First-principles data

Formula & Symmetry & System & measured & Theory & Remark & Electron affinity [eV] \\
\hline
ordered Ge$_{0.5}$Si$_{0.5}$O$_2$(001) & P2$_1$/c, monoclinic & 7.1 Å thick & - & PBEsol+D3 & - & 4.08 \\
rock-salt rubidium chloride(001) & Fm-3m, cubic & 9.8 Å thick & RbCl (Fm-3m): electron affinity = 0.5 eV (film, photoelectric yield with synchrotron radiation) & DFT-LDA & - & 1.65 \\
B1 Nb1 O4(110) & I4$_1$/amd, tetragonal & 6.7 Å thick & - & GGA-PBEsol & - & 5.11 \\
ordered GaTe$_{0.5}$Se$_{0.5}$ & - & freestanding sheet & - & PBEsol+D3 & doubtful & 4.06 \\
ordered In$_{0.5}$Ga$_{0.5}$S$_{0.5}$Se$_{0.5}$ & R3m, rhombohedral & freestanding sheet, 4 monolayers & - & HSE06@PBE & doubtful & 5.33 \\
S1 Se1 W1 & Cm, monoclinic & freestanding sheet, 3 monolayers & - & DFT-LDA & doubtful & 4.24 \\
chalcopyrite ZnSnAs2 & I-42d & (110) surface, 10.3 Å film & - & WC & - & 4.57 \\
ordered Mg$_{0.5}$Zn$_{0.5}$Cl$_2$ & - & freestanding sheet & - & GGA-PBE & - & 3.47 \\
Sb2 Se2 Te1 & R3m, rhombohedral & freestanding sheet, 2 monolayers & - & r2SCAN+D4 & doubtful & 4.14 \\
m-zirconia(010) & - & 10.4 Å thick & ZrO2 (phase not stated): electron affinity = 2.07 eV & HSE & doubtful: the cell's symmetry or starting geometry may have kept it from a lower structure & 1.43 \\
Mo1 Pt1 S3 Se1 & Pm, monoclinic & freestanding sheet, layer number N = 1 & - & rVV10 & doubtful & 5.48 \\
cubic potassium hexafluorosilicate(110) & - & 11.4 Å thick & - & r²SCAN & - & 0.80 \\